First-principles data

compound  symmetry  lab value  functional  result
rhombohedral NbHfC2  R-3m  -  r²SCAN  formation energy per atom -0.88 eV per atom
tetragonal MnZrPO  P4/nmm  -  r²SCAN+rVV10  V/N 13.2 Å³/atom
cubic RuSeS  P2_13  -  HSE06  calculated minimum direct band gap 1.70 eV
spinel Co2GeO4  -  ordered moment 3 μB (spinel, slightly tetragonal below the Neel temperature, for Co)  r²SCAN+U  largest atomic magnetic moment 2.61 Bohr magnetons; magnetization 0.00 T; FM stabilisation energy against the most favourable competing order -1 meV per magnetic atom